We ran hybrid DFT (HSE06) on ZnPd$_{2}$Co (space group P4mm) ((001) biaxial strain, ε = +0.75%) and found that its density of electronic states g(E) within roughly 0.2 eV on either side of the Fermi level is 0.419 states/eV per atom, its spin polarization near the Fermi level is -42.99 % and its largest local magnetic moment (spin contribution) is 2.252 Bohr magnetons.

We ran BEEF-vdW on Rh$_{5}$Ca (space group P6/mmm) and found that its density of electronic states g(E) within roughly 0.2 eV on either side of the Fermi level is 1.545 states/eV per atom.

When B11 AuTi (space group P4/nmm) ((001) biaxial strain, ε = +1%) is calculated with DFT (r2SCAN), the density of electronic states g(E) within roughly 0.2 eV on either side of the Fermi level is 0.510 states/eV per atom, the Fermi velocity averaged over the Fermi surface is 4.102 10⁵ m/s, the E(ε) − E(0) is 1.675 meV per atom and the average in-plane stress (σ$_{xx}$ + σ$_{yy}$)/2 (tensile > 0) is 1.761 GPa.

When CdPtAu6 (space group I4/mmm) is calculated with DFT (PBEsol), the density of electronic states g(E) within roughly 0.2 eV on either side of the Fermi level is 0.318 states/eV per atom.

We ran DFT (r2SCAN) on Pd$_{5}$Ba (space group F-43m) and found that its density of electronic states g(E) within roughly 0.2 eV on either side of the Fermi level is 0.719 states/eV per atom.

We ran WC on Al$_{4}$CuNiIr$_{2}$ (space group Amm2) and found that its density of electronic states g(E) within roughly 0.2 eV on either side of the Fermi level is 0.311 states/eV per atom.

We ran rev-vdW-DF2 on Zr$_{2}$Sc$_{2}$Se$_{3}$S$_{3}$ (space group Pm) (remark: doubtful) and found that its density of electronic states g(E) within roughly 0.2 eV on either side of the Fermi level is 0.282 states/eV per atom.

When Sn$_{4}$Ir$_{4}$MgLi (space group Pmm2) ((001) biaxial strain, ε = -1.5%) is calculated with DFT (r2SCAN), the density of electronic states g(E) within roughly 0.2 eV on either side of the Fermi level is 0.369 states/eV per atom and the average in-plane stress (σ$_{xx}$ + σ$_{yy}$)/2 (tensile > 0) is -2.619 GPa.

We ran DFT (PBEsol) on Ag$_{4}$Mg$_{2}$Eu (space group I4/mmm) and found that its density of electronic states g(E) within roughly 0.2 eV on either side of the Fermi level is 0.932 states/eV per atom, its spin polarization near the Fermi level is 63.03 % and its largest local magnetic moment (spin contribution) is 6.540 Bohr magnetons.

When SnAuSb (space group F-43m) is calculated with AM05 (remark: doubtful), the density of electronic states g(E) within roughly 0.2 eV on either side of the Fermi level is 0.359 states/eV per atom.

We ran r²SCAN+SOC on NbTa$_{3}$Zr$_{2}$N$_{2}$ (space group P4mm) ((001) biaxial strain, ε = -1.6%) and found that its density of electronic states g(E) within roughly 0.2 eV on either side of the Fermi level is 0.610 states/eV per atom, its E(ε) − E(0) is 7.849 meV per atom and its average in-plane stress (σ$_{xx}$ + σ$_{yy}$)/2 (tensile > 0) is -5.332 GPa.

When Cd2Pd6B (space group Fm-3m) is calculated with WC, the density of electronic states g(E) within roughly 0.2 eV on either side of the Fermi level is 0.331 states/eV per atom.

When Co2B (space group I4/mcm) is calculated with hybrid DFT (HSE06), the density of electronic states g(E) within roughly 0.2 eV on either side of the Fermi level is 0.202 states/eV per atom, the spin polarization near the Fermi level is -23.42 % and the largest local magnetic moment (spin contribution) is 1.659 Bohr magnetons. When it is measured, the ordered moment is 0.764 μB (for Co, saturation magnetization).

When TaNi2 (space group Fd-3m) is calculated with PBEsol+SOC, the density of electronic states g(E) within roughly 0.2 eV on either side of the Fermi level is 1.435 states/eV per atom.

We ran DFT (PBEsol) on Al$_{4}$Cu$_{2}$Co (space group Cmmm) and found that its density of electronic states g(E) within roughly 0.2 eV on either side of the Fermi level is 0.289 states/eV per atom.

We ran OFR2 on Mg2Sc2Ta (space group I4/mmm) and found that its density of electronic states g(E) within roughly 0.2 eV on either side of the Fermi level is 0.978 states/eV per atom.